With CHGNet 0.3.0+D3(BJ) (machine-learned potential), we obtain for YAuO₂ in P6₃/mmc a V/N of 16.4 Å^3/atom.
With HSE06+D3, we obtain for CO₂-III in Cmce (pressurized to 4 GPa) a V/N of 11.8 Å^3/atom. Measurements on CO2 (Pa-3) at ambient pressure find a volume of 14.82 Å³/atom (150 K, diffraction).
Calculations on Ga₃In₄As₄Sb₃ in R3m (biaxially strained by -1% in the (0001) plane) with DFT (r2SCAN) yield a V/N of 28.2 Å^3/atom.
Calculations on TaTi₃Co₁₂ in Immm with DFT (r2SCAN) (remark: doubtful) yield a V/N of 11.9 Å^3/atom.
Calculations on Zn₆Te₅Se in C2/m with DFT (r2SCAN) yield a V/N of 22.8 Å^3/atom.
With vdW-DF-C09, we obtain for ZnHgSSe in P3m1 (biaxially strained by -3% in the (101̄0) plane) a V/N of 23.3 Å^3/atom.
With DFT (r2SCAN), we obtain for PuAl₂ in Cmmm a V/N of 19.3 Å^3/atom.
Calculations on rock-salt YSe in Fm3̄m (pressurized to 4.5 GPa) with DFT-LDA yield a V/N of 21.4 Å^3/atom. When YSe (Fm-3m) at ambient pressure is measured, the volume is 23.76 Å³/atom (diffraction).
Calculations on MgLa3Mn in Pm-3m with DFT (PBEsol) yield a V/N of 28.7 Å^3/atom.
With Stillinger-Weber (force field), we obtain for Cd₂Hg₂S₂SeTe in Amm2 a V/N of 27.7 Å^3/atom.
With PET-MAD-S 1.6 (machine-learned potential), we obtain for δ′-Ti₂N ([001] axis strained uniaxially by +1.2%) a V/N of 12.6 Å^3/atom. In the lab, unstrained Ti2N (I41/amd) shows a volume of 12.58 Å³/atom (diffraction).
With DFT (r2SCAN), we obtain for Hg₂Zn₂S₃Te in R3m (biaxially strained by +0.5% in the (112̄0) plane) a V/N of 24.8 Å^3/atom.
Calculations on Rb₂MnFeC₆N₆ in Fm3̄m ([111] axis strained uniaxially by +0.5%) with PET-OMat-S (machine-learned potential) yield a V/N of 15.6 Å^3/atom.
Calculations on Co₇NiGe₄ in C2/m with SevenNet-l3i5 (machine-learned potential) yield a V/N of 11.7 Å^3/atom.
Calculations on delta-TaNi₃ (biaxially strained by -1.5% in the (001) plane) with PET-OMAD-S (machine-learned potential) yield a V/N of 11.7 Å^3/atom. As measured, unstrained TaNi3 (Pmmn) has a volume of 12.34 Å³/atom (diffraction).
With DFT (PBEsol), we obtain for ScB₃N₄ in P4̄3m a V/N of 7.7 Å^3/atom.